{"formula": "tetragonal GeO2", "case": "[100] axis strained uniaxially by +0.8%", "xc": "HSE06@PBE", "calculated lowest direct band-gap energy E_dir [eV]": 3.402, "experiment": "unstrained GeO2 (rutile, P42/mnm): band gap = 4.6 eV"}
{"formula": "Cs2CaH2Cl2", "sg": "P4/mmm", "xc": "PBE+D3(BJ)", "calculated lowest direct band-gap energy E_dir [eV]": 3.849}
{"formula": "defect chalcopyrite CdGa2Te4", "case": "+3.6% biaxial strain parallel to (001)", "xc": "HSE06", "calculated lowest direct band-gap energy E_dir [eV]": 1.920}
{"formula": "NaLaZr2O6", "sg": "#44", "case": "+5.4% [010]/[001] shear strain", "xc": "TPSS", "calculated lowest direct band-gap energy E_dir [eV]": 3.809}
{"formula": "ScInAl2N4", "sg": "#10", "case": "+2% biaxial strain parallel to (001)", "xc": "HSE06", "calculated lowest direct band-gap energy E_dir [eV]": 2.964}
{"formula": "ZrSe2", "sg": "#29", "case": "7.5 GPa", "xc": "HSE06@PBE", "calculated lowest direct band-gap energy E_dir [eV]": 1.683, "experiment": "ZrSe2 (P-3m1) at ambient pressure: smallest direct gap = 1.61 eV"}
{"formula": "Pb3HgS3Se", "sg": "#6", "xc": "HSE06", "calculated lowest direct band-gap energy E_dir [eV]": 1.699}
{"formula": "Ag2PdP2O7", "sg": "#15", "case": "+2% biaxial strain parallel to (010)", "xc": "LDA", "calculated lowest direct band-gap energy E_dir [eV]": 1.109}
{"formula": "MgGaAlO4", "sg": "#74", "case": "+2% biaxial strain parallel to (001)", "xc": "PBE", "calculated lowest direct band-gap energy E_dir [eV]": 3.539}
{"formula": "4H-SiC", "sg": "#186", "case": "(0001) in-plane biaxial strain of -4.5%, no out-of-plane cell relaxation", "xc": "GW (G0W0 from PBEsol)", "calculated lowest direct band-gap energy E_dir [eV]": 4.139, "experiment": "unstrained SiC (3C, F-43m): smallest direct gap = 6.0 eV (298 K)"}
{"formula": "HfSn3O8", "sg": "#47", "case": "(010) in-plane biaxial strain of +4.5%, no out-of-plane cell relaxation", "xc": "HSE06@PBE", "calculated lowest direct band-gap energy E_dir [eV]": 2.408}
{"formula": "WMoTe4", "case": "isolated sheet", "xc": "HSE06@PBE", "calculated lowest direct band-gap energy E_dir [eV]": 1.537}